According to PBEsol, CdZn2O3 (space group P63mc) (+2.4% uniaxial strain along [0001], other dimensions held) (remark: without LO-TO splitting) has a highest optical phonon frequency at Γ of 540 cm^-1. At the LDA level, trigonal PdAuSn$_2$ (space group P$\bar{3}$m1, No. 164) shows a density of states within about 0.2 eV of the Fermi energy of 0.351 states/eV per atom and an average band velocity magnitude at E$_F$ of 9.520 10⁵ m/s. At the RPBE level, orthorhombic HfWO$_5$ (space group Pmn2$_1$, No. 31) (-1% biaxial strain in the (010) plane) shows a calculated energy band gap of 0.92 eV. According to PBE, cubic lead titanate (space group Pm$\bar{3}$m, No. 221) has an isotropic Poisson ratio (VRH) of 0.275, a speed of sound (longitudinal, polycrystalline) of 6.049 km/s, a polycrystalline transverse sound velocity of 3.370 km/s and a θ$_D$ from the mean sound velocity of 480.8 K. In the lab, PbTiO3 (tetragonal perovskite, P4mm) shows a Poisson's ratio of 0.2. In the lab, PbTiO3 (P4mm) shows a Debye temperature of 337 K (polycrystal, calorimetric, specific heat). At the TPSS level, trigonal CaZn$_2$P$_2$ (space group P$\bar{3}$m1, No. 164) shows a calculated direct band gap of 1.206 eV. At the PBE+D3(BJ) level, orthorhombic CuBiSCl$_2$ (space group Cmcm, No. 63) (+2% uniaxial strain along [100]) shows a maximum distance from Bi to its first-shell neighbors of 3.131 Å and a mean transverse normal strain of -0.763 %. At the PET-OMAD-S+D3(BJ) (machine-learned potential) level, ε-indium monoselenide (space group P$\bar{6}$m2, No. 187) (-1% biaxial strain in the (0001) plane) (remark: without LO-TO splitting) shows a highest optical phonon frequency at Γ of 234 cm^-1. As measured, unstrained InSe (P-6m2) has a highest zone-centre phonon of 226 cm⁻¹ (Raman scattering). At the PET-OMat-S (machine-learned potential) level, rhombohedral Ir$_6$Pt (space group R$\bar{3}$m, No. 166) (-0.5% uniaxial strain along [0001]) shows a strain energy per atom of 0.611 meV per atom and a uniaxial stress (tension positive) of -2.621 GPa.